Computed values

NbP₂ in #12
functional: DFT (PBE)
remark: doubtful: it includes the strain energy of another functional's geometry
E_f: -0.73 eV/atom

BeCd₂Mg₃S₈Zn₂ in #35
functional: DFT (PBE)
remark: doubtful: it includes the strain energy of another functional's geometry
E_f: -1.01 eV/atom

C₆Hf₂Si₃Ti in #157
functional: vdW-DF-cx
E_f: -0.11 eV/atom

CuS₂Sb in #31
functional: PET-MAD-S 1.6 (machine-learned potential)
remark: doubtful: it relaxed to a cell whose proportions differ from the given one's by over 8%
E_f: -0.28 eV/atom
experiment: CuS2Sb (Pnma): formation enthalpy = -126.9 kJ/mol (powder, 298 K, EMF with a Cu+ solid electrolyte)